crystal  space group  case  theory  remark  result  experiment
Li$_2$CuRh$_3$S$_6$  R$\bar{3}$  -  PBEsol  -  volume 14.9 Å³/atom  -
MgHgZnS$_3$  Imm2  -  PBEsol  -  formation energy -0.80 eV/atom  -
dehydroxylated pyrophyllite (Al$_2$Si$_4$O$_{11}$)  -  -  HSE06+D3(BJ)  -  lowest optical phonon at the zone centre (negative if imaginary) 79.59 cm⁻¹  -
Re$_2$CoGa  F$\bar{4}$3m  -  PBEsol+SOC  -  density of states within about 0.2 eV of the Fermi level 0.475 states/eV per atom; largest spin moment on one atom 1.312 μB; largest orbital moment on one atom, in size 0.075 μB  -
MgHgSn2As4  I-4  -  PET-OMat-S (machine-learned potential)  -  volume 29.2 Å³/atom  -
Mg$_2$Hg$_2$STe$_3$  R3m  -  MACE-MPA-0 (machine-learned potential)  -  shear modulus (Hill average) 14.67 GPa; Young's modulus (Hill average) 38.92 GPa; elastic constant C11 63.32 GPa; elastic constant C12 30.70 GPa; elastic constant C13 21.15 GPa; elastic constant C33 65.00 GPa  -
Ruddlesden-Popper Sr$_3$Fe$_2$O$_6$  I4/mmm  +1.5% shear strain between [001] and [110]  PET-OMat-S (machine-learned potential)  not the ground state  energy relative to the unstrained cell 0.533 meV/atom; shear stress 0.783 GPa  -
CSi$_3$  P$\bar{6}$m2  -  PBEsol  -  volume 14.5 Å³/atom  -
BeCu$_2$SiS$_4$  I$\bar{4}$2m  +1% biaxial strain in the (100) plane  HSE03  -  calculated band gap 2.50 eV  -
MgAl2O4 spinel  Fd-3m  -  HSE12s  -  calculated band gap 7.59 eV  -
BeHg$_2$STe$_2$  P3m1  -  PBEsol  without LO-TO splitting  highest zone-center phonon 478 cm-1  -
Cu$_2$SnTe$_3$  Imm2  +1.6% biaxial strain in the (001) plane, other dimensions held  HSE12s  doubtful  calculated band gap 0.33 eV  -
CdSiP2  I-42d  at 2 GPa  evGW0@r2SCAN  -  calculated smallest direct gap 1.886 eV  CdSiP2 (chalcopyrite, I-42d) at ambient pressure: smallest direct gap = 2.71 eV (90 K, thermoreflectance)
GaAlN2  Cm  +1.5% uniaxial strain along [100]  PBEsol  -  lowest optical phonon at the zone centre (negative if imaginary) 151.5 cm⁻¹; mean electronic relative permittivity 5.202; long-wavelength refractive index (mean over directions) 2.281  Al0.5Ga0.5N (alloy, P63mc): electronic permittivity = 4.4 (film, in the basal plane, infrared ellipsometry)
stannite copper manganese tin selenide  -  -  PBEsol  -  lowest optical phonon at the zone centre (negative if imaginary) 53.89 cm⁻¹  -
Li$_3$H$_3$ICl$_2$Br$_3$  Cm  -  rSCAN  -  calculated band gap 4.86 eV  -